DFT results

At the hybrid DFT (HSE06) level, CrTi2ZrN4 [I4/mmm] shows a largest on-site spin moment of 3.072 μB.
At the HISS level, Cu2ZrF8 [No. 97] shows a largest on-site spin moment of 0.859 μB.
Experiment gives Pb2FeTaO6 (alloy, R3m) an ordered moment of 3.08 μB (for Fe, 10 K, neutron powder diffraction). According to vdW-DF, lead ferrotantalate [No. 38] (remark: not the ground state; doubtful: the moment doesn't fit the electron count, so bands are partly filled on this k-mesh) has a largest on-site spin moment of 3.848 μB.
According to SCAN+rVV10, Mn5BeTe6 [No. 8] (remark: not the ground state) has a largest on-site spin moment of 4.485 μB.
At the DFT (r2SCAN) level, the (110) surface of Cs4CrTe4 [I-42m] (10.6 Å film) shows a largest on-site spin moment of 2.778 μB.
At the hybrid DFT (HSE06) level, Rb2MnHgCl6 [Fm-3m] (remark: not the ground state) shows a largest on-site spin moment of 4.598 μB.
According to hybrid DFT (HSE06), PbMn2O6 [P-31m] (remark: not the ground state) has a largest on-site spin moment of 2.880 μB.
According to DFT (r2SCAN), P_O (3-fold site) in Bi12SnO20 [No. 197] (1 out of 20) (remark: doubtful) has a largest on-site spin moment of 0.577 μB.
According to DFT (r2SCAN), titanium(II) fluoride [No. 225] has a largest on-site spin moment of 1.769 μB.
According to DFT-PBEsol, LiSc2RuO6 [No. 14] (remark: not the ground state) has a largest on-site spin moment of 1.611 μB.
According to DFT (LDA), CsFeGaF6 [No. 149] has a largest on-site spin moment of 3.649 μB.
At the DFT-PBEsol level, MgGdIn [No. 189] shows a largest on-site spin moment of 7.012 μB.